According to r²SCAN-L, InBi$_4$Se$_7$ [P-3m1, trigonal] (+1% biaxial strain in the (0001) plane) has a theoretical band gap of 0.0 eV. According to PBEsol, TaRuCo$_2$ [I4/mmm, tetragonal] (-1.6% biaxial strain in the (001) plane) has a theoretical band gap of 0.0 eV. According to optB88-vdW, AuSn2Sb3 [Cm] (Imm2 order) has a theoretical band gap of 0.0 eV. At the LDA level, Ga$_2$TeSe [P6$_3$mc, hexagonal] shows a theoretical band gap of 0.3 eV. Experiment gives GaTe0.5Se0.5 (alloy, monoclinic, C2/m) a band gap of 1.8 eV (nanostructure, photoluminescence). According to PBEsol, Pb$_2$GeSiP$_4$ [I-4, tetragonal] (on the lattice of Hg2GeSiP4) has a theoretical band gap of 0.0 eV. At the HSE06 level, Co2Pd2Cu [I4mm] shows a theoretical band gap of 0.0 eV. According to HSE06, La$_2$MoO$_6$ [I-42m, tetragonal] has a theoretical band gap of 4.9 eV. As measured, it has a band gap of 3.65 eV (powder, absorption edge from reflection spectrum). At the HSE06+D3 level, VAsO$_5$ [P4/nmm, tetragonal] (on the lattice of VPO5) shows a theoretical band gap of 3.6 eV. At the BEEF-vdW level, AgMnZnAsTe$_4$ [I-4, tetragonal] shows a theoretical band gap of 0.5 eV. At the HSE12 level, ScSb$_2$O$_4$Cl [P4/mmm, tetragonal] shows a theoretical band gap of 2.2 eV. According to HSE12s, C2N2S3 [Pnma] has a theoretical band gap of 4.0 eV. According to HSEsol, IrB [Cmcm, orthorhombic] (-1.5% biaxial strain in the (010) plane) has a theoretical band gap of 0.0 eV. According to HSE06, Zn$_5$Se$_4$Te [P3m1, trigonal] has a theoretical band gap of 1.5 eV. At the vdW-DF level, AgPt$_3$Cu$_2$Al$_3$ [Pmm2, orthorhombic] shows a theoretical band gap of 0.0 eV. According to r²SCAN, InSc2CSn [P4/mmm] has a theoretical band gap of 0.0 eV. At the HSE06+D3 level, C$_7$H$_6$N$_2$ [P2$_1$, monoclinic] (at 1.5 GPa) shows a theoretical band gap of 4.3 eV.